Simulation summary

| Formula | Symmetry | System | Functional | Remark | Result | experimental value |
|---|---|---|---|---|---|---|
| orthorhombic TiTaAl4 | Cmcm | neutral interstitial H atom, calculated in a cell of 36 atoms | DFT (r2SCAN) | - | maximum atomic displacement in the host lattice 0.067 Å | - |
| tetragonal NiCu8 | I4/mmm | - | PET-OMat-S (machine-learned potential) | - | VRH shear modulus G 54.37 GPa; Young's modulus (Voigt–Reuss–Hill average) 145.6 GPa; C11 243.9 GPa; C12 77.05 GPa; C13 131.5 GPa; C33 188.8 GPa | - |
| tetragonal IrRh8(001) slab | I4/mmm | film thickness 3.8 Å | PET-OMAD-S (machine-learned potential) | - | surface energy per unit area 2.6 J m⁻² | - |
| tetragonal ZrW2MoN2(110) slab | P4mm | film thickness 4.3 Å | r2SCAN+rVV10 | - | vacuum work function 4.0 eV | - |
| hexagonal MgO(11-20) slab | P6_3mc | film thickness 8.1 Å | BEEF-vdW | - | theoretical minimum vertical band gap 2.756 eV | bulk MgO (rock salt, Fm-3m): band gap 7.83 eV |
| orthorhombic Co2Ni2GeSi3(110) slab | Fmm2 | film thickness 6.6 Å | hybrid DFT (HSE06) | - | net magnetization 0.3 Bohr magnetons per atom | - |
| Cu3AsS4 | Pmn21 | Pb substituting for Cu (site 1 of 2), 1 in 12 | hybrid DFT (HSE06) | - | substitution energy 1.4 eV | - |
| orthorhombic Ga3Al3PSb5 | Pmm2 | As incorporated on the Sb sublattice (site 4 of 5), site fraction 1/10 | DFT (r2SCAN) | - | substitution energy -0.5 eV | - |
| rhombohedral Ga4Al2N3As2P | R3 | - | hybrid DFT (HSE06) | doubtful: it includes the strain energy of another functional's geometry | formation energy from the elements -0.4 eV/atom | - |
| AgBSe2 | I-42d | (110) surface, 6.0 Å film | hybrid DFT (HSE06) | - | theoretical minimum vertical band gap 2.544 eV | - |
| monoclinic InGa3Se3S | Pm | freestanding sheet, 1 ML | HSE06+D3 | - | theoretical minimum vertical band gap 2.845 eV | - |
| tetragonal Mg2NbRh4In | P4/mmm | Ge incorporated on the In sublattice, site fraction 1/4 | DFT (r2SCAN) | - | density of electronic states g(E) within roughly 0.4 eV on either side of the Fermi level 0.359 states/eV per atom | - |
| CuHgF5 | P-1 | - | LC-ωPBE | doubtful | theoretical widest DOS gap near the Fermi level E_F 7.195 eV | - |
| La3Pd2Sn4 | C2/m | (010) surface, 4.7 Å film | r2SCAN+SOC | - | density of electronic states g(E) within roughly 0.2 eV on either side of the Fermi level 0.527 states/eV per atom | - |
| tetragonal Rb2SrSnTe4(001) slab | I-42m | film thickness 11.9 Å | HSE12s | - | electron affinity χ 3.9 eV | - |
| orthorhombic SrMg2CrN4 | Pmn2_1 | S incorporated on the N sublattice (site 1 of 3), site fraction 1/16 | DFT (r2SCAN) | - | substitution energy -0.6 eV | - |
| tetragonal La2Rh2Au | P4/mbm | - | r2SCAN+D3(BJ) | - | formation energy from the elements -0.8 eV/atom | - |
| GaAl2N2P | P3m1 | - | DFT (PBEsol) | - | formation energy from the elements -0.6 eV/atom | - |
| monoclinic In2Sb4Se4Te5 | Cm | freestanding sheet, 2-layer stack | HSEsol | - | theoretical bandgap 0.6 eV | - |
| tetragonal Rb2TeCl4I2 | I4/m | - | DFT (PBEsol) | - | bulk elastic modulus 10 GPa | - |
| CsBiSTe | R3m | (11-20) surface, 6.5 Å film | r2SCAN+D4 | - | theoretical minimum vertical band gap 1.423 eV | - |
| tetragonal KInTe2(100) slab | I4/mcm | film thickness 12.8 Å | DFT (PBEsol) | - | IP 5.4 eV | - |
| orthorhombic VCr3 | Cmcm | - | DFT (r2SCAN) | - | lattice constant a 5.721 Å; unit cell dimension b 8.090 Å; cell length c 4.050 Å; density ρ 7.333 g/cc; average nearest-neighbor distance 2.470 Å; shortest interatomic contact 2.470 Å | - |
| tetragonal Co4LiZnGe2 | P4/mmm | - | PET-OMat-S (machine-learned potential) | - | enthalpy of mixing ΔH_mix from the P4/mmm end members Co2ZnGe and Co2LiGe -39.76 meV atom⁻¹ | - |